Tl2ThF6 (space group P-62m, #189) by r²SCAN+rVV10 => magnetic moment per atom 0.0 μ_B/atom
CdGaAlTe4 (space group I-4, #82) by r²SCAN+rVV10 => volume 32 Å^3/atom
GaRuO4 (space group I41md, #109), transition: Néel by r²SCAN linear response => Curie-Weiss temperature from linear response -538 K, energy width of the spin-wave dispersion from a linear-response (LR) calculation 82 meV, magnon velocity from linear response 26.9 km s⁻¹
RbFeSi2O6 (space group Fdd2, #43) by DFT-PBE => enthalpy of formation -2.3 eV atom⁻¹
Mg2AlTaO6 (space group R3, #146) by DFT-r2SCAN => B0 178 GPa
Ti5Mo5Ge2B4 (space group I4, #79) by DFT-r2SCAN => enthalpy of formation -0.6 eV atom⁻¹
Ba2PbSbO6 (space group R-3, #148) by DFT-r2SCAN => magnetic moment per atom 0.0 μ_B/atom
RuNb4N3H2 (space group P-6m2, #187) by DFT-r2SCAN => shear modulus μ 195 GPa, Young's modulus 481 GPa
K2PtP2 (space group Cmcm, #63) by r²SCAN+rVV10 => theoretical density 4.33 g/cm3, decomposition energy (negative if stable) 29 meV atom⁻¹, E_coh 3.64 eV atom⁻¹
LiAuS (space group Fddd, #70) by HSE06 with spin-orbit coupling => computed energy gap 1.8 eV
EuCo2As2 (space group I4/mmm, #139) by DFT-PBE => maximum local magnetic moment 6.71 μB, spontaneous magnetization 1.14 T, absolute value of the spin polarization at EF 27 %, ferromagnetic stabilization energy relative to the lowest competing magnetic order 2 meV per magnetic atom [measured: saturation moment per atom = 1.408 μB (body-centered tetragonal ThCr2Si2 type, 2 K, high-field magnetization)]
Fe2Mo3O8 (space group Cm, #8) by r²SCAN+U => theoretical density 5.78 g/cm3, decomposition energy (negative if stable) 192 meV atom⁻¹ [measured: Fe2Mo3O8 (kamiokite, P63mc): density = 5.96 g/cm³ (measured specific gravity)]
Y3Fe9Co2B4 (space group P6/mmm, #191) by DFT-r2SCAN => theoretical density 6.77 g/cm3, decomposition energy (negative if stable) 66 meV atom⁻¹, E_coh 5.13 eV atom⁻¹, N(EF) 0.24 per eV per atom
TlSi2Te (space group P-3m1, #164) by DFT-PBE => magnetic moment per atom 0.0 μ_B/atom
NiF3 (space group R-3, #148) by PBE+U => volume 12 Å^3/atom
ordered Na2.5Li0.5As (space group Pmma, #51) by DFT-PBE => magnetic moment per atom 0.0 μ_B/atom
Zr2CCl2 (space group P-3m1, #164) by r²SCAN+rVV10 => volume 18 Å^3/atom
Sr2Co2O5 (space group I-42m, #121) by r²SCAN+U => magnetic moment per atom 0.0 μ_B/atom
Rb2AgAuBr6 (space group I4/mmm, #139) by r²SCAN+rVV10 => magnetic moment per atom 0.0 μ_B/atom
Cs4CoO4 (space group I-4, #82) by DFT-PBE => magnetic moment per atom 0.0 μ_B/atom
V2MoSi6 (space group C222, #21) by DFT-r2SCAN => magnetic moment per atom 0.0 μ_B/atom
NaLi2P (space group Pmmn, #59) by DFT-r2SCAN => magnetic moment per atom 0.0 μ_B/atom
rock-salt BaO (space group Fm-3m) by r²SCANh => enthalpy of formation -2.8 eV atom⁻¹ [measured: formation enthalpy = -553.5 kJ/mol]
ZrMn2Fe3P3 (space group Amm2, #38) by DFT-r2SCAN => theoretical density 6.47 g/cm3, decomposition energy (negative if stable) 74 meV atom⁻¹, E_coh 4.66 eV atom⁻¹, N(EF) 0.61 per eV per atom